DFT results

We ran DFT (PBE) on Li₂Ag₄ZnPb (space group R3̄m, #166) (under biaxial strain of -3.6% in the (0001) plane, other dimensions fixed) and found that its mean density of states in a window of roughly ±0.2 eV centred on EF is 0.272 states/eV per atom, its strain energy Es is 23.71 meV atom⁻¹ and its mean biaxial stress (tension positive) is -6.371 GPa.
When WTaS₃Te (space group P3m1, #156) is calculated with PBE+D3(BJ), the E_f is -0.84 eV atom⁻¹.
When CdI2-type HfSe₂ (-1% uniaxial strain parallel to [112̄0]) is calculated with PET-OMat-S+D3(BJ) (machine-learned potential), the lowest zone-center optical phonon frequency (negative if imaginary) is 86.76 cm⁻¹.
When zinc-blende GaSb (space group F-43m) (+2% biaxial strain in the (001) plane) is calculated with DFT (PBE), the volume is 31.0 Å^3/atom.
In the lab, unstrained NbP (I41md) shows a highest zone-centre phonon of 391 cm⁻¹ (single crystal, Raman at room temperature). When NbP (space group I4₁md, #109) (biaxial ε∥ = +1.6%, (001) plane) is calculated with r2SCAN meta-GGA (remark: without LO-TO splitting), the highest-frequency Γ mode without LO–TO splitting is 385 cm⁻¹.
When TiO₂(B) (under biaxial strain of +1.6% in the (001) plane, other dimensions fixed) is calculated with Buckingham (force field), the strain energy Es is 7.778 meV atom⁻¹ and the mean biaxial stress (tension positive) is 6.220 GPa.
When Sc₃RuC₄ (space group Immm, #71) (biaxial ε∥ = -3%, (001) plane) is calculated with r2SCAN meta-GGA, the mean density of states in a window of roughly ±0.2 eV centred on EF is 0.295 states/eV per atom.
When GeSi₃ (space group C2/m, #12) (under an applied pressure of 3 GPa) is calculated with GFN1-xTB (tight binding), the lowest zone-center optical phonon frequency (negative if imaginary) is 71.56 cm⁻¹.
When MgZnF₄ (space group Cmmm, #65) (-0.8% uniaxial strain parallel to [010]) is calculated with DFT-LDA, the strain energy Es is 0.604 meV atom⁻¹ and the uniaxial stress σ (positive in tension) is -1.543 GPa.
We ran DFT (PBE) on GeSiO₄ (space group Cmmm, #65) (biaxial ε∥ = -0.5%, (100) plane) and found that its lowest zone-center optical phonon frequency (negative if imaginary) is 182.5 cm⁻¹ and its ⟨ε∞⟩ is 3.906.
When unstrained FeF2 (rutile, P42/mnm) is measured, the ordered moment is 3.93 μB (single crystal, for Fe, high-energy nonresonant magnetic x-ray diffraction). We ran DFT (PBEsol) on FeF₂ (space group P4₂/mnm, #136) (+2% uniaxial strain parallel to [110]) (remark: not the ground state) and found that its mean density of states in a window of roughly ±0.2 eV centred on EF is 0.471 states/eV per atom, its spin polarization P close to the Fermi level is -100 %, its largest atomic spin magnetic moment is 3.669 μB, its strain energy Es is 2.274 meV atom⁻¹ and its uniaxial stress σ (positive in tension) is 3.686 GPa.
When Li₂PbO₃ (space group Cmc2₁, #36) is calculated with DFT (PBE), the electron band mass is 0.47 m0.